InAl4PAs4 (space group R3m), -0.75% uniaxial strain along [0001]; r2SCAN; lattice constant a 4.049 Å; lattice constant c 49.28 Å; density 3.940 g/cm³; mean distance to the nearest neighbour 2.441 Å; shortest distance from P to its first shell of neighbours 2.369 Å; longest distance from P to its first shell of neighbours 2.442 Å
HgZn5S3Te3 (space group P3m1, no. 156); PBEsol (remark: without LO-TO splitting); highest zone-center phonon 321 cm⁻¹
TaWGe2Si2 (space group C2/m); HSE06; formation energy -0.22 eV per atom
Ir2RhPt (space group I-4m2, no. 119); SevenNet-0 (machine-learned potential) (remark: without LO-TO splitting); highest zone-center phonon 145 cm⁻¹
Be4TeSe3 (space group Amm2, no. 38); PBEsol; volume 19.0 Å³ per atom
Ga2InAs3 (space group P3m1); GFN1-xTB (tight binding); volume 24.5 Å³ per atom
TiCuAl5 (space group P4/mmm, no. 123); PBEsol (remark: without LO-TO splitting); highest zone-center phonon 350 cm⁻¹
BeZn3S3Te (space group P3m1, no. 156); GW (G₀W₀@HSE06); calculated band gap 1.88 eV
RhNi2Ag3 (space group P4/mmm, no. 123); PBEsol; transverse speed of sound in a polycrystal 2.303 km/s; elastic Debye temperature 319.8 K
ZrW2S2Se4 (space group P-3m1); r2SCAN; density of states within about 0.2 eV of the Fermi level 0.321 states/eV per atom
Ti6In2N (space group P4/mmm); MACE-MPA-0 (machine-learned potential) (remark: without LO-TO splitting); highest zone-center phonon 340 cm⁻¹
TaAgCu2 (space group P4/mmm); LDA; calculated band gap 0.00 eV
SnPb2O4 (space group P1), +1.5% biaxial strain in the (001) plane; r²SCAN+rVV10 (remark: without LO-TO splitting); highest zone-center phonon 665 cm⁻¹
KCuH2 (space group C2/m), +2% uniaxial strain along [001]; PBEsol; calculated band gap 1.17 eV
Rb2SnCl6 (space group P-3m1); LDA; calculated band gap 2.49 eV; vs experimental value: Rb2SnCl6 (Fm-3m): optical gap = 4.42 eV (powder, diffuse reflectance)
AgIr7 (space group P4/mmm, no. 123); r2SCAN; lowest optical phonon at the zone centre (negative if imaginary) 50.92 cm⁻¹